{"compound": "trigonal BaMnZnF6", "space_group": "P312, trigonal", "method": "rMS-RPBEl", "cell volume per atom [Å³/atom]": 17.0}
{"compound": "Sr4Ir2Pt2C3N", "space_group": "Fmmm", "method": "r²SCAN+SOC", "cell volume per atom [Å³/atom]": 19.5}
{"compound": "hexagonal Y2Pt2Te", "space_group": "P-6m2, hexagonal", "method": "DFT-r2SCAN", "cell volume per atom [Å³/atom]": 25.8}
{"compound": "Sc3Zn2Ga", "space_group": "P-3m1", "method": "DFT-HSE06", "cell volume per atom [Å³/atom]": 18.8}
{"compound": "RaO2", "space_group": "C2/m", "method": "DFT-r2SCAN", "cell volume per atom [Å³/atom]": 18.1}
{"compound": "rhombohedral InY4Zn2Al", "space_group": "R-3m, rhombohedral", "method": "DFT-PBEsol", "cell volume per atom [Å³/atom]": 23.1}
{"compound": "trigonal Zr3SSe3Te2", "space_group": "P3m1, trigonal", "method": "BEEF-vdW", "cell volume per atom [Å³/atom]": 28.9}
{"compound": "MgZnSe2", "space_group": "P-4m2", "method": "DFT-PBEsol", "cell volume per atom [Å³/atom]": 24.2}
{"compound": "Ni2Ge", "space_group": "P63/mmc", "system": "-1% biaxial strain in the (0001) plane", "method": "PET-OMat-S (machine-learned potential)", "cell volume per atom [Å³/atom]": 11.7}
{"compound": "rhombohedral PbHfO3", "space_group": "R3m, rhombohedral", "system": "under 10 GPa", "method": "SCAN", "cell volume per atom [Å³/atom]": 13.3, "experiment": "PbHfO3 (Pbam) at ambient pressure: volume 14.10 Å³/atom (100 K, diffraction)"}
{"compound": "hexagonal InGa", "space_group": "P-6m2, hexagonal", "method": "DFT-r2SCAN", "cell volume per atom [Å³/atom]": 22.7}
{"compound": "Sc2HfZn6", "space_group": "P6/mmm", "method": "DFT-PBEsol", "cell volume per atom [Å³/atom]": 16.4}